Q: What does HSE06@PBE give for ordered In₀.₅Ga₀.₅AlSe₃ [R3] (strained +3.38% in shear between [0001] and [11̄00])?
A: The computed E_g^dir is 1.121 eV.

Q: What does PBE give for GaLaBaO₄ [I4mm] (under uniaxial strain of +1.5% in the [001] direction)?
A: The computed E_g^dir is 3.221 eV.

Q: What does PBE0@PBE give for ordered CsTa₀.₅Nb₀.₅O₃ [P4/mmm]?
A: The computed E_g^dir is 3.763 eV.

Task: estimate the LDA result for WZnBa₂O₆ [Fm3̄m] (under uniaxial strain of +1.2% in the [110] direction).
Answer: computed E_g^dir 3.078 eV

Q: What does revPBE give for SnSi₅C₆ [P3m1] (under uniaxial strain of +2% in the [0001] direction)?
A: The computed E_g^dir is 2.097 eV.

Task: estimate the PBEsol result for MgZnO2 [P3m1] (+3% uniaxial strain along [11-20]).
Answer: computed E_g^dir 1.617 eV
Measurements on MgZnO2 (alloy, P63mc) find a band gap of 4.5 eV (film).

Task: estimate the r2SCAN result for ordered Hf₀.₅Zr₀.₅O₂ [C2/m] (using the HfTiO₄ cell parameters).
Answer: computed E_g^dir 5.088 eV

Q: What does rev-vdW-DF2 give for Pb3ZrSn2O9 [P4mm] (on the lattice of Pb3ZrTi2O9)?
A: The computed E_g^dir is 2.895 eV.

Q: What does HSE06@PBE give for ordered Cd₀.₇₅Zn₀.₂₅Te [Cm] ((001)-plane biaxial strain: -1.5%)?
A: The computed E_g^dir is 1.454 eV.

Q: What does GW (G0W0@LDA) give for zinc-blende SiC (+2% biaxial strain in (001), no Poisson relaxation)?
A: The computed E_g^dir is 5.577 eV.
Experimentally, unstrained SiC (3C, F-43m) has a smallest direct gap of 6.0 eV (298 K).

Q: What does PBE give for CaFCl [P63/mmc] (+2% biaxial strain in the (11-20) plane, other dimensions held)?
A: The computed E_g^dir is 5.441 eV.

Q: What does r2SCAN give for MgCdZn2O4 [P3m1]?
A: The computed E_g^dir is 0.320 eV.

Task: estimate the GLLB-SC result for ordered Mg₀.₅Zn₀.₅SiN₂ [P2₁] ((001)-plane biaxial strain: +1.5%).
Answer: computed E_g^dir 5.808 eV

Q: What does PBE+D3(BJ) give for ordered CdS₀.₅Se₀.₅ [P3m1] ((112̄0)-plane biaxial strain: +2.25%)?
A: The computed E_g^dir is 0.727 eV.

Q: What does HSE06@PBE give for thenardite (Na₂SO₄) ((001)-plane biaxial strain: -1.5%)?
A: The computed E_g^dir is 7.331 eV.

Task: estimate the HSE06@PBE result for HfSi3O8 [C2/m].
Answer: computed E_g^dir 5.446 eV

Task: estimate the HSE06 result for ordered Ge₀.₅Si₀.₅C [P6̄m2].
Answer: computed E_g^dir 2.448 eV

Q: What does PBEsol give for VNbLi₂O₆ [R3] (using the Li₂NbBiO₆ cell parameters)?
A: The computed E_g^dir is 2.870 eV.

Task: estimate the HSE06 result for ordered In₀.₇₅Ga₀.₂₅Te₀.₅Se₀.₅ [F222] (under uniaxial strain of +2% in the [001] direction).
Answer: computed E_g^dir 0.427 eV

Task: estimate the HSE06 result for a sheet of WMoSe4 (+2.4% uniaxial strain in its plane, at right angles to a shortest lattice vector).
Answer: computed E_g^dir 1.983 eV

Task: estimate the LDA result for Pb₂Cs₂H₃Br₃ [Pmm2].
Answer: computed E_g^dir 0.871 eV

Q: What does HSE06@PBE give for rutile-type MgF₂ (+1.6% biaxial strain in (001), no Poisson relaxation)?
A: The computed E_g^dir is 8.928 eV.
As measured, unstrained MgF2 (P42/mnm) has a band gap of 12.2 eV.

Q: What does LDA give for InGa3O6 [Cm] (-3% biaxial strain in the (010) plane, other dimensions held)?
A: The computed E_g^dir is 1.859 eV.
Experimentally, In0.5Ga1.5O3 (alloy, monoclinic beta-Ga2O3 type (dominant), C2/m) has a band gap of 4.55 eV (film).

Q: What does HSE06@PBE give for Zn₂BaF₆ [P3̄m1]?
A: The computed E_g^dir is 6.495 eV.